Calculated properties

Formula & Symmetry & System & Method & Remark & Highest phonon wavenumber at q = 0 (without LO–TO splitting) [cm^-1] & expt. \\
\hline
tetragonal InGa$_3$Al$_2$P$_6$ (indium gallium aluminum phosphide) & P$\bar{4}$m2, no. 115 & (110) plane strained biaxially by -3%, remaining dimensions unchanged & GGA-PBEsol & without LO-TO splitting & 482 & - \\
trigonal MgCdZnO$_3$ (magnesium cadmium zinc oxide) & P3m1, no. 156 & +0.75% axial strain in the [1$\bar{1}$00] direction & CHGNet 0.3.0 (machine-learned potential) & without LO-TO splitting & 519 & - \\
SrHfO3 & P4/mbm & - & GGA-PBEsol & without LO-TO splitting & 796 & - \\
calcite-type manganese carbonate & - & - & GGA-PBEsol & without LO-TO splitting & 1411 & highest zone-centre phonon = 1419 cm⁻¹ (rhodochrosite (calcite type), 300 K, Raman spectroscopy) \\
trigonal TlGaSeTe & P3m1, no. 156 & - & PET-OMAD-S+D3(BJ) (machine-learned potential) & without LO-TO splitting & 278 & - \\
rhombohedral Co$_4$GeSi$_3$ & R3, no. 146 & P = 3 GPa & GFN1-xTB (tight binding) & without LO-TO splitting & 426 & - \\
tetragonal TaP (tantalum phosphide) & I4$_1$md, no. 109 & sheared by +3.38% between the [100] and [001] axes & PET-OMAD-S (machine-learned potential) & without LO-TO splitting & 401 & unstrained TaP (non-centrosymmetric body-centred tetragonal (NbAs type), I41md): highest zone-centre phonon = 410.9 cm⁻¹ (single crystal, 300 K, polarized micro-Raman) \\
rhombohedral GeSe & R3m & +2% biaxial strain in the (0001) plane & GGA-PBEsol & without LO-TO splitting & 99 & unstrained GeSe (gamma, hexagonal layered, P63mc): highest zone-centre phonon = 269 cm⁻¹ (Raman spectroscopy) \\
tetragonal BaNbO$_2$S & P4/mmm, no. 123 & - & MACE-MPA-0 (machine-learned potential) & without LO-TO splitting & 349 & - \\
L10 CoPt & P4/mmm & - & PET-OMat-S (machine-learned potential) & without LO-TO splitting & 206 & - \\
ThCr2Si2-type BaRu$_2$As$_2$ & - & - & GGA-PBE & without LO-TO splitting & 267 & - \\
cubic Cu-Ni-Sn compound Cu$_2$NiSn & F$\bar{4}$3m, no. 216 & - & MACE-MPA-0 (machine-learned potential) & without LO-TO splitting & 191 & - \\
trigonal Si$_6$GeSn$_5$ & P3m1, no. 156 & - & GGA-PBEsol & without LO-TO splitting & 450 & - \\
cubic HgSO$_4$ & F$\bar{4}$3m, no. 216 & - & DFT-LDA & without LO-TO splitting & 1146 & - \\
monoclinic W$_2$GeSiO$_8$ & C2/m, no. 12 & - & PET-MAD-S 1.6 (machine-learned potential) & without LO-TO splitting & 849 & - \\
cubic CuGa$_5$Se$_8$ (copper gallium selenide) & F$\bar{4}$3m, no. 216 & - & SevenNet-l3i5 (machine-learned potential) & without LO-TO splitting & 236 & - \\